Simulation summary

Within sX-LDA, NiWO4 (No. 13) (at 8 GPa) is found to have a net spin moment of 0.33 Bohr magnetons per atom. PdAu2In2 (No. 164) (on the lattice of CoAu2In2) was studied in DFT-LDA, where its DOS within ~0.2 eV of EF equals 0.361 states/eV per atom. Within r2SCAN+rVV10, MnNiS2 (No. 115) (remark: doubtful: a missing or small moment may come from starting with too little spin, or none) is found to have a formation enthalpy of -0.51 eV/atom. Within HSE06+D3(BJ), C10H12N2 (No. 14) (at 1.5 GPa) is found to have a CBM effective mass of 1.17 mₑ. Within PET-OMat-S (machine-learned potential), V2CrRh5 (No. 8) is found to have a formation enthalpy of -0.28 eV/atom. Within DFT (PBEsol), W3Ta7 (No. 12) is found to have a V/N of 17.0 Å3/atom. Zr5S4 (No. 87) (at 20 GPa) was studied in vdW-DF3-opt2, where its DOS within ~0.2 eV of EF equals 0.469 states/eV per atom. ordered In0.5Ga0.5Te (No. 156) was studied in PBEsol+D3(BJ) (remark: doubtful: it includes the strain energy of another functional's geometry), where its formation enthalpy equals -0.19 eV/atom. Measurements on As4S5 (P21/m) find a volume of 25.17 Å³/atom (diffraction). uzonite (As4S5) was studied in rev-vdW-DF2, where its V/N equals 24.6 Å3/atom. UCoP2 (No. 129) (+1% uniaxial strain along [001]) was studied in HSE06 hybrid DFT, where its theoretical band-gap energy equals 0.00 eV. Within r2SCAN meta-GGA, Ca2WSeO8 (No. 13) (+2.25% uniaxial strain along [100]) is found to have a directionally averaged hole effective mass (harmonic mean) of 2.347 mₑ, a strain energy per atom of 1.867 meV/atom and a σ (uniaxial, tension positive) of 2.298 GPa. Within DFT (PBEsol), MnFeF6 (No. 148) (remark: not the ground state) is found to have a formation enthalpy of -2.24 eV/atom. Experimentally, WO3 (P21/c) at ambient pressure has an electron mass of 0.9 m_e (298 K, approximate value). Within HSE06 hybrid DFT, ReO3-type WO3 (at 10 GPa) (remark: doubtful) is found to have a CBM effective mass of 0.26 mₑ. Within rMGGAC, WCr2PtC (No. 123) (+0.5% biaxial strain in the (001) plane) is found to have a theoretical band-gap energy of 0.00 eV. SrSc2O4 (No. 12) was studied in r2SCAN0, where its theoretical band-gap energy equals 5.76 eV. Within HSE06 hybrid DFT, AlB2N2P (No. 156) is found to have a theoretical band-gap energy of 1.16 eV.